NaBiS2 (sodium bismuth sulfide) (space group Fdd2) by r²SCAN -> calculated band gap 1.07 eV; vs observed: NaBiS2 (alloy, Fm-3m): band gap = 1.4 eV (nanostructure, optical absorption)
CuGaAsBr (space group R3m), (11-20) surface, 4.1 Å film by PBE+D4 -> calculated band gap 1.72 eV
InAlPAs (space group Pm), (010) face, thickness t = 14.3 Å by PBE0@PBE -> calculated band gap 2.17 eV
2H-lead diiodide, free-standing 2D crystal, 2L by HSE06@PBE -> calculated band gap 3.08 eV; vs observed: bulk PbI2 (P-3m1): band gap = 2.55 eV (a direct gap, at about 4 K, from the exciton series)
cubic indium(III) nitride, (110) face, thickness t = 7.1 Å by PBEsol -> calculated band gap 0.65 eV; vs observed: bulk InN (zincblende, F-43m): band gap = 0.61 eV (direct)
SbGaSe2Te (space group Cm) by LDA -> calculated band gap 0.00 eV
LiSbO2 (space group P4mm), free-standing 2D crystal, number of layers: 1 by PBE0@PBE -> calculated band gap 3.91 eV
Hf2ZrCN2 (space group P-3m1), (10-10) surface, 8.4 Å film by r²SCAN -> calculated band gap 0.00 eV